DFT results

DFT (r2SCAN) predicts that Ba$_2$CuNiN$_2$ [P2$_1$/m] (spin-unpolarized) has an energy of formation of -0.52 eV/atom. DFT (r2SCAN) predicts that LuYF$_6$ [P$\bar{6}$] has a net moment of 0.00 μB/atom. DFT (r2SCAN) predicts that Zr$_2$CoNi$_5$ [Amm2] has a net moment of 0.00 μB/atom. r2SCAN+rVV10 gives TlBiO$_2$ [I$\bar{4}$m2] a net moment of 0.00 μB/atom. DFT (r2SCAN) gives the (331) face of half-Heusler MgNiSb (spin-unpolarized) a surface energy of 1.13 J/m2. r2SCAN+rVV10 predicts that BaCrO4 [I-42m] has an energy of formation of -2.57 eV/atom. Measurements on BaCrO4 (orthorhombic, Pnma) find a formation enthalpy of -1426 kJ/mol. DFT (r2SCAN) gives SrSi$_2$B$_2$O$_8$ [Pnma] a net moment of 0.00 μB/atom. DFT (r2SCAN) gives the (0001) face of copper monosulfide [P$\bar{3}$m1] a surface energy of 0.09 J/m2. DFT (r2SCAN) predicts that LaPt3B2 [P6/mmm] has a net moment of 0.05 μB/atom. r2SCAN+D4 gives copper aluminum telluride [P$\bar{4}$2m] a calculated least direct gap of 1.16 eV. In the lab, CuAlTe2 (I-42d) shows a band gap of 2.06 eV. Our DFT code (PBEsol) gives GaAs: GaAs with 2 N and 1 H added, and 2 As and 1 Ga removed, in charge state −2, structure 2a717a an energy from the start of 4.02 eV. DFT (r2SCAN) gives Ra$_3$La$_4$O$_9$ [R3] a density of 7.04 g/cm³, an energy above competing phases of 38 meV/atom and a cohesive energy of 6.08 eV/atom. hybrid DFT (HSE06) gives hexagonal BaBr2 [P-62m] a calculated least direct gap of 4.93 eV. hybrid DFT (HSE06) predicts that Cs$_2$ZnO$_2$ [P2$_1$/c] has a calculated band gap of 3.28 eV. r2SCAN+rVV10 gives Zn$_3$S$_2$F$_2$ [C2] a net moment of 0.00 μB/atom. DFT (r2SCAN) gives ilmenite-type zinc metastannate [R$\bar{3}$] a net moment of 0.00 μB/atom. DFT (PBEsol) predicts that magnesium aluminum oxide spinel has a volume of 9.5 Å³/atom. In experiments on it, the volume is 9.42 Å³/atom (diffraction). Our DFT code (LDA) gives ZrN on 2.3 nm HfO2 and 0.7 nm SiO2, cap plane with 1 Ti, oxygen plane with 3 vacant, contact plane with 4 vacant, second plane with 3 O a threshold voltage of -0.184 V, a log10 of the gate leakage of -3.84 A/cm², an effective work function of 4.03 eV and a work of separation of 6.66 J/m². DFT (PBE) predicts that AcRu$_2$Si$_2$ [I4/mmm] has a net moment of 0.00 μB/atom. DFT (r2SCAN) gives Nb$_3$Os$_2$CuSn$_3$ [Cc] a density of 10.13 g/cm³, an energy above competing phases of -4 meV/atom and a cohesive energy of 5.64 eV/atom. DFT (r2SCAN) gives the (100) face of Sc$_3$SnN [Pm$\bar{3}$m] a surface energy of 1.19 J/m2. VASP (PBEsol) predicts that MgTe, doped with 10^17.62 cm⁻³ Li, grown at 1000 °C with anion share 0.31 (remark: an upper limit) has a log10 of the holes per cm³ of 0.0000. DFT (r2SCAN) gives DyTi$_2$Ga$_4$ [I4/mmm] (remark: 4f moments left out) a net moment of 0.00 μB/atom. a learned potential, on a structure that the potential relaxed and DFT didn't gives Ba2NiSi [Cmcm] a volume by a learned potential, on a structure that it relaxed and DFT didn't of 27.01 Å³ per atom, a formation energy by a learned potential, on a structure that it relaxed and DFT didn't of -0.252 eV per atom and an energy above rivals by a learned potential, on a structure that it relaxed and DFT didn't of 127 meV per atom.